DFT results

* hexagonal Br3ISr2 (P-6m2): HSE06@PBE calculated band gap 4.0 eV
* 3C-SiC (F-43m), (110) surface, 13.9 Å film, hydrogen-capped: HSE06@PBE calculated band gap 2.6 eV; vs measured: bulk SiC (beta, F-43m): band gap 2.4 eV
* monoclinic Nb2O5 (diniobium pentoxide) (P2_1/m): PBE+D3(BJ) calculated band gap 2.8 eV; vs measured: Nb2O5 (amorphous): band gap 3.4 eV
* wurtzite boron nitride, (11-20) facet, t_film = 6.4 Å: HSE06@PBE calculated band gap 5.1 eV; vs measured: bulk BN (phase not stated): band gap 6.0 eV (indirect)
* monoclinic TiAl (titanium monoaluminide) (C2/m), (001) facet, t_film = 17.3 Å: DFT (LDA) calculated band gap 0.0 eV; vs measured: bulk TiAl (P4/mmm): band gap 0 eV (metallic, no gap)
* cuprite (red copper oxide), (111) facet, t_film = 12.2 Å: DFT (r2SCAN) calculated band gap 0.7 eV; vs measured: bulk Cu2O (cuprite, Pn-3m): band gap 2.1 eV
* hexagonal CdClHO (P6_3mc), (11-20) facet, t_film = 7.3 Å: DFT (r2SCAN) calculated band gap 3.6 eV
* As2S2Se, ultrathin sheet: DFT (r2SCAN) calculated band gap 2.3 eV
* triclinic CuLi2Mo2O8 (P-1): PBE0 calculated band gap 4.0 eV; vs measured: CuLi2Mo2O8 (phase not stated): band gap 1.54 eV (n-type, solid-state synthesised)
* nickel(II) aluminate spinel: DFT-PBEsol calculated band gap 0.0 eV; vs measured: optical gap 3.34 eV (spinel, ceramic, 298 K, direct-transition plot, UV-Vis absorption)
* monoclinic In2SSe (Pm), ultrathin sheet, 1 layer thick: DFT (LDA) calculated band gap 1.6 eV
* monoclinic MoSe6Te2W3 (Pm): DFT-PBE calculated band gap 0.8 eV